Computed values

Crystal, Space group, System, Method, Remark, Result, lab value
KBiHf2O6, "Pmm2, #25", at 10 GPa, GGA-PBEsol, -, theoretical smallest direct gap 3.788 eV, -
NaBaHfBiO6, F-43m, -2.25% uniaxial strain along [110], r²SCAN, -, theoretical band gap 2.02 eV, -
wurtzite InP, P63mc, -, PET-OMAD-S (machine-learned potential), -, bulk modulus 64 GPa, InP (F-43m): bulk modulus 72.5 GPa
cubic perovskite barium zirconate, -, -, GGA-PBEsol, -, mean electron effective mass 0.47 electron masses, -
γ-germanium nitride, "Fd-3m, #227", -, MACE-MPA-0 (machine-learned potential), -, volume 10.3 Å³ per atom, -
B3 zinc oxide, -, at 3 GPa, PET-MAD-S 1.6 (machine-learned potential), -, volume 11.6 Å³ per atom, "ZnO (P63mc) at ambient pressure: volume 11.90 Å³/atom (293 K, diffraction)"
TaMoPt2, "Pmm2, #25", -, PBEsol+SOC, -, density of states within about 0.2 eV of the Fermi level 0.500 states/eV per atom; mean Fermi velocity 4.732 10⁵ m/s, -
PZT 50/50 (Pb2ZrTiO6), "Pmm2, #25", +4.5% biaxial strain in the (001) plane, GGA-PBEsol, "doubtful: the cells may differ in a second way, such as a distortion that only some of them made, so their differences needn't come from the stated change", mean distance to the nearest neighbour 2.037 Å; shortest distance from Ti to its first shell of neighbours 1.766 Å; longest distance from Ti to its first shell of neighbours 2.073 Å; strain normal to the (001) plane -6.644 %, -
In2GaBN4, "Pm, #6", -, PBE0@PBE, -, theoretical band gap 2.38 eV, -
AgInSn, "Amm2, #38", -, r²SCAN, -, formation energy 0.06 eV per atom, -
Ge4S7Se, "R3m, #160", -, GGA-PBE, -, formation energy -0.15 eV per atom, -
titanium monosulfide (TiS), "R-3m, #166", -, GGA-PBE, -, density of states within about 0.2 eV of the Fermi level 0.796 states/eV per atom, -
NbNO, "I41md, #109", -1.5% biaxial strain in the (001) plane, HSE06@PBE, -, theoretical smallest direct gap 2.875 eV, NbNO (P21/c): band gap 2.1 eV (film)
CaMgPI, "R3m, #160", -, MACE-MPA-0+D3(BJ) (machine-learned potential), -, shear modulus (Hill average) 21.93 GPa; Young's modulus (Hill average) 57.03 GPa; elastic constant C11 91.90 GPa; elastic constant C12 32.43 GPa; elastic constant C13 26.11 GPa; elastic constant C33 77.71 GPa, -
Sr2FeO2Br2, "I4/mmm, #139", -, PBE+D3(BJ), -, density 5.158 g/cm³; mean distance to the nearest neighbour 2.463 Å; lattice constant a 4.058 Å; lattice constant c 16.53 Å; mean distance from the Fe site to its 4 nearest neighbours 2.029 Å, -
Ba2RuSnO6, "P4/mmm, #123", -1% uniaxial strain along [100], revTPSS, -, net magnetic moment 0.21 μB per atom, -
Al2SeS, -, "free-standing 2D crystal, +1% biaxial strain in its plane", MACE-MPA-0 (machine-learned potential), without LO-TO splitting, highest zone-center phonon frequency 418 cm⁻¹, -
Ga3AlAs4, "Pm, #6", +1% biaxial strain in the (001) plane, PET-MAD-S 1.6 (machine-learned potential), -, volume 23.2 Å³ per atom, -
MgGeO2, Cmc21, -, rev-vdW-DF2, -, hole mass (harmonic mean over directions) 0.975 m_e, -
Sn4S2TeSe, Pm, -, HSE06@PBE, -, theoretical smallest direct gap 1.053 eV, -
MgSnN2, P3m1, -1% biaxial strain in the (0001) plane, MACE-MPA-0+D3(BJ) (machine-learned potential), without LO-TO splitting, highest zone-center phonon frequency 653 cm⁻¹, -
LuGaN2, "P4/mmm, #123", -, GGA-PBEsol, -, volume 11.6 Å³ per atom, -
SrCo2As2, "I4/mmm, #139", +6.75% shear strain between [001] and [110], DFT-LDA, -, density of states within about 0.2 eV of the Fermi level 0.879 states/eV per atom; spin polarisation near the Fermi level 16.40 %; largest spin moment on one atom 0.294 μB, -
V2Se3Te, -, free-standing 2D crystal, HSE, "doubtful: the run may have ended in a false, metastable or unconverged electronic or spin state", largest spin moment on one atom 1.649 μB, -
ReWS2Se2, "P3m1, #156", at 4.5 GPa, PBE+D3(BJ), -, theoretical band gap 0.00 eV, -
hawleyite (cadmium sulfide), -, "+2% uniaxial strain along [111], other dimensions held", AM05, -, "energy relative to the unstrained cell 2.929 meV/atom; uniaxial stress, positive in tension 1.819 GPa", -
indium fluoride (InF3), "Pm-3m, #221", -, PBE+D3(BJ), -, theoretical smallest direct gap 4.493 eV, InF3 (R-3c): band gap 8.2 eV
In3ScO6, "R3, #146", -, GGA-PBE, -, formation energy -2.04 eV per atom, -
WMoS3Se, "Cm, #8", -, PBE+D3(BJ), -, static dielectric constant 13.0, -
Sc2Pd3Al3, P-4m2, -, MACE-MPA-0 (machine-learned potential), -, bulk modulus 114 GPa, -
TaNbP2, "P3m1, #156", -, GGA-PBEsol, -, density 7.428 g/cm³; mean distance to the nearest neighbour 2.401 Å; lattice constant a 3.350 Å; lattice constant c 7.725 Å; mean distance from the P site to its 4 nearest neighbours 2.418 Å, -
WMoS2Se2, "P3m1, #156", -4.5% biaxial strain in the (0001) plane, GFN1-xTB (tight binding), doubtful: it relaxed to a cell whose proportions differ from the given one's by over 8%, theoretical band gap 1.07 eV, "WMoS2Se2 (alloy, P63/mmc): optical gap 1.74 eV (nanostructure, UV-Vis absorbance)"